First-principles data

* YGaN2 (P4/mmm): DFT-PBEsol volume 12.4 Å³/atom
* Ga2TeSe (P-6m2), under 4 GPa pressure: PBE+D3(BJ) volume 24.7 Å³/atom
* MgZnO2 (P3m1), +3% [0001] uniaxial strain: GW (G₀W₀@PBEsol) calculated band gap 3.49 eV [experiment: MgZnO2 (alloy, P63mc): band gap 4.5 eV (film)]
* Ni3PtSi4 (Pm), sheared by +2.25% between the [100] and [010] axes: DFT (LDA) density of states within about 0.2 eV of the Fermi level 0.306 states/eV per atom
* Cu2ZnO3 (Immm): DFT-PBE density 6.786 g/cm³, mean distance to the nearest neighbour 2.134 Å, lattice constant a 3.025 Å, lattice constant b 4.291 Å, lattice constant c 9.067 Å, mean distance from the Cu site to its 6 nearest neighbours 2.141 Å
* Ti2Mo2CN (I-4m2), (100) in-plane biaxial strain of +2.4%: PET-OMAD-S (machine-learned potential) volume 12.7 Å³/atom
* WTe2, sheet, +1.5% biaxial strain in its plane: SevenNet-0 (machine-learned potential) energy relative to the unstrained cell 5.329 meV/atom, mean in-plane stress, positive in tension 1.505 N/m
* PtAu (P4/mmm): DFT-PBEsol lowest optical phonon at the zone centre (negative if imaginary) 106.0 cm⁻¹
* CoCrS2Br2, sheet: AM05 magnetic moment 0.48 μB/atom
* IF3 (Cmc21): DFT (LDA) (remark: doubtful) hole mass (harmonic mean over directions) 1.204 m_e
* Mo2SeS3, sheet: DFT (LDA) (remark: doubtful) electron affinity 4.03 eV
* RbNaO (P4/nmm): DFT-PBEsol formation energy -0.83 eV/atom